First-principles data

With PET-OMAD-S (machine-learned potential), we obtain for Ga4AlN5 in R3m a single-crystal elastic constant C44 of 88.68 GPa, a VRH Poisson's ratio of 0.264, an empirical Vickers hardness estimate of 15.46 GPa, a polycrystalline longitudinal sound velocity of 7.574 km s⁻¹, a transverse acoustic velocity vT in polycrystalline form of 4.286 km s⁻¹ and a θD from the mean sound velocity of 634.2 K.
Calculations on NbRhO4 in Cmmm, #65 with PET-OMat-S (machine-learned potential) yield a cell volume per atom of 11.5 A^3/atom.
With BLYP+D3(BJ), we obtain for Cd3BeS4 in P-43m, #215 (+1% (001) biaxial strain) a calculated lowest direct band-gap energy E_dir of 1.712 eV.
With r2SCAN meta-GGA, we obtain for Hf2TiN2 in R-3m a density of states within about 0.2 eV of the Fermi energy of 0.399 states/eV per atom, an orientationally averaged unscreened plasma frequency of 2.701 eV, an in-plane Drude plasma frequency of 2.324 eV, a Drude ħω_p (c-axis component) of 3.330 eV, an orientationally averaged ρλ figure of merit of 25.52 10⁻¹⁶ Ω m² and a ρλ perpendicular to the c-axis of 31.41 10⁻¹⁶ Ω m².
Calculations on InYGe2O7 in C2, #5 with r2SCAN meta-GGA yield a mean interatomic distance between indium and its 6 nearest neighbouring atoms of 2.171 angstrom and a mean interatomic distance between yttrium and its 6 nearest neighbouring atoms of 2.286 angstrom.
With r2SCAN meta-GGA, we obtain for In5AsSb4 in R3m a lowest optical phonon frequency at Γ (imaginary shown as negative) of 26.51 cm⁻¹.
Calculations on zincblende gallium nitride in F-43m, #216 (ε_[111] = -1.5%, uniaxial) with r2SCAN meta-GGA yield an E_strained − E_unstrained of 3.172 meV/atom and an axial stress under uniaxial loading (tensile positive) of -5.755 GPa.
With r2SCAN meta-GGA, we obtain for Ag2CaGe in R-3m, #166 a density of states within about 0.2 eV of the Fermi energy of 0.263 states/eV per atom, a Fermi-surface average of vF of 7.366 10⁵ m/s, an orientationally averaged unscreened plasma frequency of 4.159 eV, an in-plane Drude plasma frequency of 4.699 eV, a Drude ħω_p (c-axis component) of 2.778 eV and an orientationally averaged ρλ figure of merit of 22.26 10⁻¹⁶ Ω m².
With DFT (PBEsol), we obtain for Lu3ScS3O4 in Amm2 a static relative permittivity of 20.7.
With r2SCAN meta-GGA, we obtain for Mn2YGe2 in I4/mmm, #139 a density of states within about 0.2 eV of the Fermi energy of 0.518 states/eV per atom, a degree of spin polarisation around EF of -42.83 % and a highest spin magnetic moment among all atomic sites of 3.787 μB. Experiment gives Mn2YGe2 (I4/mmm) an ordered moment of 2.23 μB (for Mn, 2 K, neutron powder diffraction).
With r2SCAN meta-GGA, we obtain for NiRu2 in P-3m1, #164 (+0.8% (0001) biaxial strain) a density of states within about 0.2 eV of the Fermi energy of 1.364 states/eV per atom, a Fermi-surface average of vF of 3.730 10⁵ m/s, an orientationally averaged unscreened plasma frequency of 7.443 eV, an in-plane Drude plasma frequency of 8.031 eV, a Drude ħω_p (c-axis component) of 6.097 eV and an orientationally averaged ρλ figure of merit of 4.419 10⁻¹⁶ Ω m².
With PET-MAD-S 1.6 (machine-learned potential), we obtain for GaAgSTe in Cc, #9 an E_form of -0.48 eV atom⁻¹.
Calculations on InAgAt4 in I-4, #82 with PET-MAD-S 1.6 (machine-learned potential) yield a polycrystalline shear modulus in the Voigt-Reuss-Hill approximation of 4.28 GPa, a Young's modulus (Voigt–Reuss–Hill average) of 11.24 GPa, a single-crystal elastic constant C11 of 13.79 GPa, a single-crystal elastic constant C12 of 5.20 GPa, a single-crystal elastic constant C13 of 10.41 GPa and a single-crystal elastic constant C33 of 15.74 GPa.
With r2SCAN meta-GGA, we obtain for GaIn3P4 in P3m1, #156 (remark: without LO-TO splitting) a highest phonon wavenumber at q = 0 (without LO–TO splitting) of 362 cm⁻¹.
With r2SCAN meta-GGA, we obtain for 4H-copper in P6_3/mmc, #194 a density of states within about 0.2 eV of the Fermi energy of 0.296 states/eV per atom, an orientationally averaged unscreened plasma frequency of 8.911 eV, an in-plane Drude plasma frequency of 8.912 eV, a Drude ħω_p (c-axis component) of 8.908 eV, an orientationally averaged ρλ figure of merit of 6.747 10⁻¹⁶ Ω m² and a ρλ perpendicular to the c-axis of 6.614 10⁻¹⁶ Ω m². Experiment gives Cu (Fm-3m) a plasma energy of 8.8 eV (Drude fit to optical data), a plasma energy of 9.3 eV (bulk) and a plasma energy of 9.3 eV (bulk, Drude parameter).
Calculations on BaZn3Ga in I4mm with DFT-LDA (remark: doubtful: it includes the strain energy of another functional's geometry) yield an E_form of -0.25 eV atom⁻¹.